First-principles data

- Na6MgCl8 (Fm-3m): r2SCAN electronic contribution to the dielectric constant 2.39, lowest zone-center optical phonon frequency 85 cm-1, highest zone-centre phonon wavenumber with the longitudinal-optical (LO) correction 312 cm-1
- HoFeO3 (holmium iron oxide) (Pnma): r2SCAN atomic volume 11.1 Å³/atom; vs measured: volume 11.22 Å³/atom (diffraction)
- Cs2O2 (cesium oxide) (Immm): HSE06 atomic volume 26.8 Å³/atom; vs measured: volume 26.11 Å³/atom (diffraction)
- SrOsO3 (Pnma): r2SCAN atomic volume 12.3 Å³/atom
- AlO2H (R3m): the learned potential PET-MAD, at its own relaxed structure and not DFT's equilibrium volume predicted by a machine-learned interatomic potential 7.90 Å³/atom, E_f (MLIP energies, MLIP-relaxed geometries) -2.479 eV atom⁻¹, machine-learned force field energy above the hull of competing phases at MLFF-optimised geometries 24 meV per atom; vs measured: AlO2H (Pnma): volume 7.37 Å³/atom (diffraction); AlO2H (boehmite): formation enthalpy -996.1 kJ/mol, or -2.581 eV/atom (298 K, recommended value)
- CsScTe2 (cesium scandium telluride) (R-3m): r2SCAN+rVV10 crystal density 5.07 g/cm³, cohesive energy E_c 3.98 eV atom⁻¹
- B2 K1 Na1 O4 (R-3): r2SCAN formation energy -2.43 eV atom⁻¹
- B1 H4 K1 (P63mc): r2SCAN static dielectric constant ε_0 3.9